We ran PBEsol on tetragonal barium iron tantalate (Ba2FeTaO6) [P4/mmm, #123] ((001) biaxial strain, ε = +1.6%) (remark: not the ground state) and found that its volume is 13.3 Å³ per atom. We ran MEAM (force field) on orthorhombic Mg5 Y1 [Cmmm, #65] and found that its volume is 24.1 Å³ per atom. When CdSbTe2Cl [C2/m] is calculated with r2SCAN+D3(BJ)-ATM, the volume is 31.1 Å³ per atom. When Ca3TaO6 [C2/m] (+4.5% biaxial strain in the (100) plane) is calculated with PBEsol, the volume is 14.1 Å³ per atom. When Sn5SSe3Te [R3m] is calculated with MS1, the volume is 27.7 Å³ per atom. When spinel-type lithium orthomolybdate is calculated with PET-OMAD-S (machine-learned potential), the volume is 10.6 Å³ per atom. Measurements on Li2MoO4 (R-3) find a volume of 13.49 Å³/atom (150 K, diffraction). We ran HSE06 on monoclinic indium orthotantalate (InTaO4) [C2, #5] and found that its volume is 12.1 Å³ per atom. In experiments on InTaO4 (P2/c), the volume is 11.98 Å³/atom (diffraction). We ran rev-vdW-DF2 on PtSSe [P63mc] and found that its volume is 20.4 Å³ per atom.